Simulation summary

compound  symmetry  system  functional  remark  result  measured
Bi2Te2S  R-3m  +1.6% biaxial strain in the (0001) plane, other dimensions held  revPBE+D3(BJ)  doubtful: the gap is so narrow that the bands may be crossed or inverted  computed lowest direct bandgap 0.093 eV  unstrained Bi2Te2S (R-3m): band gap = 0.22 eV (polycrystal, from the Seebeck coefficient against temperature)
wurtzite SnC  P63mc  -  DFT (r2SCAN)  without LO-TO splitting  ω_max(Γ) 646 cm⁻¹  -
RbLuAsI  R3m  pressurized to 4 GPa  revPBE  -  harmonic average of the effective mass of holes over crystal directions 0.783 m_e  -
SnSi₄C₅  P3m1  +4.5% uniaxial deformation along [11-20]  DFT-PBEsol  -  lattice parameter a 3.186 Å; cell length c 13.01 Å; ρ 4.118 g/cm^3; average nearest-neighbor distance 1.906 Å; min. C–1NN distance 1.849 Å; distance from C to its farthest first-shell neighbor 2.067 Å  -
GaAl3P3As  R3m  +2.4% uniaxial strain along [0001], other dimensions held  r2SCAN+D3(BJ)  -  CBM effective mass 0.34 m_e  -
MnS₂  Fd-3m  -0.75% uniaxial deformation along [111]  DFT-PBEsol  -  electronic density of states near the Fermi level (within about 0.4 eV) 0.400 states/eV per atom; electron spin polarization in an energy window around EF -9.24 %; maximum local spin moment 2.621 Bohr magnetons; strain energy 0.198 meV atom⁻¹; tension-positive uniaxial stress -0.478 GPa  unstrained MnS2 (pyrite, Pa-3): ordered moment = 5 μB (for Mn)
HfNb₂TiSi₈  Cm  -  SevenNet-0 (machine-learned potential)  -  lowest optical phonon frequency at Γ (imaginary shown as negative) 89.35 cm⁻¹  -
Pt₂BC₂  I4/mmm  -  SevenNet-l3i5 (machine-learned potential)  -  cell volume per atom 10.9 Å³/atom  -
AuTa  P4/mmm  in the unit cell of AuCu  EAM (force field)  -  lowest optical phonon frequency at Γ (imaginary shown as negative) 150.5 cm⁻¹  -
WMoS₄  Pm  ε_biax = -0.5% in the (001) plane  DFT (LDA)  -  harmonic average of the effective mass of holes over crystal directions 0.667 m_e  -
Pt10Zn3Sn3  Amm2  +2.4% biaxial strain in the (100) plane  DFT-PBEsol  -  electronic density of states near the Fermi level (within about 0.4 eV) 0.315 states/eV per atom; strain energy 10.50 meV atom⁻¹; mean biaxial stress (tension positive) 4.143 GPa  -
PbNbAsO₆  P312  -  DFT-PBE  -  lowest optical phonon frequency at Γ (imaginary shown as negative) -50.65 cm⁻¹  -
CdNiTiTe₄  -  freestanding sheet, biaxial in-plane strain ε = +1.5%  WC  doubtful  work function 4.68 eV  -
Nb  -  ε_biax = -0.75% in the (001) plane  r2SCAN+SOC  -  cell volume per atom 17.9 Å³/atom  unstrained Nb (Im-3m): volume = 18.56 Å³/atom (diffraction)
Cd₃Bi₂  Pn-3m  -  DFT-PBE  doubtful  electronic density of states near the Fermi level (within about 0.2 eV) 0.367 states/eV per atom  -
NbMoO₅  Amm2  -1% uniaxial deformation along [001]  DFT-PBE  -  electronic density of states near the Fermi level (within about 0.2 eV) 0.272 states/eV per atom; electron spin polarization in an energy window around EF 6.93 %; maximum local spin moment 0.556 Bohr magnetons  -
MgZn2O3  C2221  -  DFT-PBE  -  ρ 4.566 g/cm^3; average nearest-neighbor distance 1.991 Å; lattice parameter a 4.598 Å; lattice parameter b 13.88 Å; cell length c 4.629 Å  -
BSc₂N₃  P3m1  -  MACE-MPA-0 (machine-learned potential)  -  heat of formation -0.96 eV atom⁻¹  -
TaNb3Co8  P-4m2  -3% biaxial strain in the (001) plane  DFT (LDA)  -  cell volume per atom 11.6 Å³/atom  -
GaAl₂P₃  P3m1  in the unit cell of GaAl₂As₃  HSE06@PBE  -  computed lowest direct bandgap 2.239 eV  -
La₂Ni₅Cu₅  Amm2  ε_biax = -3% in the (001) plane  DFT-PBE  -  cell volume per atom 14.6 Å³/atom  -
Ni  I4/mmm  -  DFT (LDA)  -  net spin moment 0.00 μB/atom  Ni (fcc, Fm-3m): saturation moment per atom = 0.6 μB
SrTiO₃  R3m  ε_biax = +2.25% in the (11-20) plane  rev-vdW-DF2  doubtful: the cells may differ in a second way, such as a distortion that only some of them made, so their differences needn't come from the stated change  strain energy 11.23 meV atom⁻¹  -
ScAlNb₂O₈  C222  -  DFT (r2SCAN)  -  cell volume per atom 12.3 Å³/atom  -
Mn2AlB2 MAB phase  Cmmm  -  DFT (r2SCAN)  -  net spin moment 0.18 μB/atom  -
V₂O₅  -  freestanding sheet, uniaxial ε = -1.5% along the shortest lattice translation  hybrid DFT (HSE06)  -  computed VBM–CBM gap 3.69 eV  -
In₂Ga₂Sb₃P  R3m  +1.5% uniaxial deformation along [11-20]  DFT-PBE  -  mean transverse strain ε_trans -0.513 %  -
Cs₂Sn₂Cl₃Br₃  P4mm  -  DFT (LDA)  -  harmonic average of the effective mass of holes over crystal directions 0.148 m_e  -
SnSe  -  freestanding sheet  DFT-PBE  -  average nearest-neighbor distance 2.740 Å; geometric thickness (center to center of the outermost atoms) 1.560 Å; lattice parameter a 3.901 Å; average Sn-site bond length (3 nearest neighbors) 2.740 Å  -
Se  P3₁21  -  DFT-PBE  -  harmonic average of the effective mass of holes over crystal directions 0.221 m_e  hole mass = 1.4 m_e (trigonal, density-of-states)
CsRbH₂  R-3m  -  PET-MAD-S 1.6 (machine-learned potential)  without LO-TO splitting  ω_max(Γ) 717 cm⁻¹  -
Sc₃NTe₃  P-62m  -  DFT-PBE  -  cell volume per atom 25.1 Å³/atom  -